Calculated properties

GLLB-SC run on HfGeO4 in I4_1/a, -1.5% uniaxial strain parallel to [100] finished: CBM effective mass = 0.49 m₀
PET-OMAD-S+D3(BJ) (machine-learned potential) run on InGa4P5 in I-4m2 finished: average volume per atom = 20.5 Å³/atom
GFN1-xTB (tight binding) run on WZrSSe3 in P3m1 (remark: doubtful: it relaxed to a cell whose proportions differ from the given one's by over 8%) finished: C33 = 74.80 GPa, C44 = 7.28 GPa
GFN1-xTB (tight binding) run on NbMoSe4 in P-6m2, (0001) biaxial strain, ε = +1.5% (remark: doubtful: it relaxed to a cell whose proportions differ from the given one's by over 8%) finished: DOS within ~0.2 eV of E_F = 0.829 states/eV per atom, elastic strain energy = 3.816 meV/atom, average in-plane normal stress (+ tensile, − compressive) = 1.985 GPa
WC run on Cu2MgSnS4 in I-4 finished: calculated direct band gap = 0.354 eV; vs expt.: Cu2MgSnS4 (I-4): band gap 1.55 eV (film, optical absorption)
DFT (PBEsol) run on PbCl2, 2D sheet finished: mean NN distance = 2.893 angstrom, distance between the outermost atomic planes = 2.988 angstrom, lattice constant a = 4.290 angstrom, mean distance d_avg of the 3 nearest atoms from the Cl site = 2.893 angstrom
DFT-LDA run on In3TlSb2Bi2 in Cm finished: average volume per atom = 35.7 Å³/atom
GFN1-xTB (tight binding) run on ordered In0.5Ga0.5P0.75As0.25 in R3m, (0001) biaxial strain, ε = -3% finished: average volume per atom = 23.3 Å³/atom
DFT (PBE) run on MnCoPt in P3m1 finished: formation energy = -0.02 eV/atom
DFT (PBEsol) run on ordered In0.5Al1.5O3 in R3, (0001) biaxial strain, ε = +1.6% finished: CBM effective mass = 0.34 m₀
spline MEAM (force field) run on fcc Ti finished: average volume per atom = 17.8 Å³/atom; vs expt.: Ti (P63/mmc): volume 17.66 Å³/atom (diffraction)
PBE+D3(BJ) run on GePtS2Se2 in P3m1, (0001) biaxial strain, ε = +1.5% finished: lattice constant a = 3.644 angstrom, unit cell dimension c = 21.14 angstrom, calculated density = 6.690 g/cm3, mean NN distance = 2.483 angstrom, shortest Ge–neighbor distance in the first coordination shell = 2.489 angstrom, first-shell Ge bond distance (max.) = 2.581 angstrom
DFT (r2SCAN) run on In2Ga3AlSb6 in P3m1, (0001) biaxial strain, ε = +1% finished: lattice constant a = 4.471 angstrom, unit cell dimension c = 21.85 angstrom, calculated density = 5.253 g/cm3, mean NN distance = 2.701 angstrom, shortest Al–neighbor distance in the first coordination shell = 2.677 angstrom, first-shell Al bond distance (max.) = 2.716 angstrom
HSE06@PBE run on β-Si3N4, +2.4% strain along [1-100], no Poisson relaxation finished: calculated E_gap = 5.85 eV; vs expt.: unstrained Si3N4 (cubic spinel, Fd-3m): band gap 4.8 eV (powder, soft X-ray absorption and emission spectroscopy)
DFT (PBEsol) run on CuCrTe2 in P-4m2 finished: lattice constant a = 4.224 angstrom, unit cell dimension c = 5.836 angstrom, calculated density = 5.912 g/cm3, mean NN distance = 2.554 angstrom, shortest Cr–neighbor distance in the first coordination shell = 2.593 angstrom, first-shell Cr bond distance (max.) = 2.593 angstrom
DFT (PBEsol) run on CoPt2NiSi4 in Pm finished: formation energy = -0.70 eV/atom